DFT-PBE predicts that BaZrO2 (R3m) has a volume of 21.0 Å³/atom.
DFT-PBE gives Ga2AlNSb2 (I-4m2) a volume of 22.9 Å³/atom.
MEAM (force field) predicts that Fe6CoNi5 (P4/mmm) (+1% biaxial strain in the (001) plane) has a volume of 11.6 Å³/atom.
PBE+U predicts that SrCoGeO4 (Pnma) has a volume of 14.5 Å³/atom.
DFT (r2SCAN) predicts that K2Li2GeSe4 (Fddd) has a volume of 26.7 Å³/atom.
PET-OMAD-S (machine-learned potential) predicts that In6Se7 (P21/m) (+2.4% biaxial strain in the (001) plane) has a volume of 25.9 Å³/atom. Experiment gives unstrained In6Se7 (P21) a volume of 25.55 Å³/atom (diffraction).
SevenNet-l3i5 (machine-learned potential) predicts that AgHgAsTe3 (Cc) has a volume of 33.4 Å³/atom.
LAK gives TiAl (titanium aluminide) (P-6m2) (+1% biaxial strain in the (0001) plane) a volume of 17.2 Å³/atom.